Calculated properties

* LaLuAl2O6 [P4/mmm], at 1.5 GPa: rSCAN me* 0.53 m₀
* 4H-silicon carbide [#186], -3.6% biaxial strain parallel to (0001), zero out-of-plane strain: DFT-PBE me* 0.35 m₀ [lab value: unstrained SiC (4H, P63mc): electron mass = 0.36 m_e (300 K)]
* beta-bismuth monoiodide: DFT (LDA) me* 0.16 m₀ [lab value: electron mass = 0.15 m_e (2.6e+18 carriers per cm³, in the basal plane, Shubnikov-de Haas cyclotron mass)]
* AlGaIn₄Se₃Te₃, 2D sheet, biaxial in-plane strain ε = +1.5%: DFT-PBEsol me* 0.14 m₀
* Al₂HgO₆Si [#164]: PBE+D3(BJ) (remark: doubtful: the gap is so narrow that the bands may be inverted) me* 0.29 m₀
* GeHfO₈Si₂ [#119]: DFT-PBE me* 0.38 m₀
* C₂CsLuO₆ [#15], at 10 GPa: MS2 me* 1.39 m₀
* GeO₄Si [#4], uniaxial [100] strain of +3%, laterally clamped: DFT-PBE me* 0.59 m₀
* CaMnSe₂ [#141]: DFT (LDA) me* 0.50 m₀
* AlGaN₂ [#156], +1.5% biaxial strain parallel to (11-20), zero out-of-plane strain: DFT-r2SCAN me* 0.23 m₀
* AlInN₂ [#156]: DFT-PBEsol me* 0.14 m₀
* AuBr₂K [#164]: DFT-PBE me* 0.32 m₀
* O₈SiTi₃ [#10], (001) in-plane biaxial strain of -1.2%: LAK (remark: doubtful) me* 1.06 m₀
* C₂HfSi [#186], (0001) in-plane biaxial strain of +1.6%: mBJ (remark: doubtful: the k-points may have missed a band edge, or a crossing of bands) me* 0.72 m₀
* Al₄BN₆Sc [#8], at 3 GPa: DFT-PBE me* 0.40 m₀
* In₂O₆SrTi [#155], lattice parameters set to SrLa₂TiO₆ values: DFT-PBEsol me* 0.44 m₀
* BaHf₂O₆Sr [#225]: DFT-PBE me* 0.48 m₀
* Al₃Ga₂N₆Y [#156], (11-20) in-plane biaxial strain of +2%: DFT-PBEsol me* 0.21 m₀
* BiO₂ScSe [#107]: PW91 me* 0.33 m₀
* sulvanite Cu3NbS4 [P-43m], +2% uniaxial strain along [001]: AM05+U me* 1.14 m₀
* CaO₆PbTiZr [#6], (010) in-plane biaxial strain of +1%: DFT-PBEsol (remark: doubtful) me* 1.01 m₀
* BiCsO₆Ti₂ [#123]: SCAN me* 0.83 m₀
* θ-aluminum oxide [#12], -4.5% biaxial strain parallel to (001), zero out-of-plane strain: DFT-PBEsol me* 0.41 m₀
* zinc-blende CdSe [F-43m], +2% biaxial strain in the (001) plane, other dimensions held: r2SCAN+rVV10 me* 0.08 m₀ [lab value: CdSe (F-43m): electron mass = 0.119 m_e (film, doped, 10.5 nm, 4.2 K, cyclotron resonance)]